Calculated properties

Al₂PtRhCo₂Mn₂ (P4̄m2) by r²SCAN => main component V_zz of the EFG tensor at Rh -0.18 ×10²¹ V/m², main component V_zz of the EFG tensor at Pt 1.14 ×10²¹ V/m², asymmetry parameter of the electric field gradient at Pt 0.00
AuBa₆As₂P (P2₁/c) by r2SCAN+rVV10 => main component V_zz of the EFG tensor at Au -59.6 ×10²¹ V/m², asymmetry parameter of the electric field gradient at Au 0.08, unsigned quadrupole coupling constant (QCC) of Au 788 MHz, highest ν_NQR(Au) 395 MHz
AuAgTl₂Te₂ (P6̄m2) by r2SCAN+rVV10 => main component V_zz of the EFG tensor at Au 31.9 ×10²¹ V/m², asymmetry parameter of the electric field gradient at Au 0.00
InCaF₆ (Fm3̄m) by HSE06 => calculated bandgap energy 0.30 eV
Sr2Pt2Al (Fdd2) by r²SCAN => main component V_zz of the EFG tensor at Pt -26.4 ×10²¹ V/m², asymmetry parameter of the electric field gradient at Pt 0.86
Ge₄SiS₆ (Cc) by r2SCAN+rVV10 and r2SCAN => m*_pol (electron) 1.4 m0
Ba2AuP3 (P21/c), 197Au Mössbauer spectrum by r2SCAN+rVV10 => quadrupolar splitting for Au 4.51 mm/s, main component V_zz of the EFG tensor at Au 41.9 ×10²¹ V/m², asymmetry parameter of the electric field gradient at Au 0.30
BiLiNaRb (R3m) by r2SCAN+rVV10 => DOS at E_F with SOC 0.03 per eV per atom
BiLaS₃ (P2₁/m) by HSE06 + SOC => undoped Seebeck coefficient along the best-conducting direction at 600 K -785 uV/K, Seebeck coeff. (intrinsic, 2nd most conductive direction, 600 K) -35 uV/K, Seebeck coefficient S of the undoped material at 600 K along the principal axis of lowest conductivity 170 uV/K
HfCuKS₃ (Cmcm) by GW (G0W0@r2SCAN) => calculated bandgap energy 1.94 eV; vs experiment: band gap 1.7 eV (powder, diffuse reflectance)
Au₂K₂P₂Se₆ (C2/m) by r2SCAN+rVV10 => main component V_zz of the EFG tensor at Au -46.6 ×10²¹ V/m², asymmetry parameter of the electric field gradient at Au 0.11
Au₂La₅ (C2/c) by r²SCAN => main component V_zz of the EFG tensor at Au 21.9 ×10²¹ V/m², asymmetry parameter of the electric field gradient at Au 0.54, unsigned quadrupole coupling constant (QCC) of Au 290 MHz, highest ν_NQR(Au) 152 MHz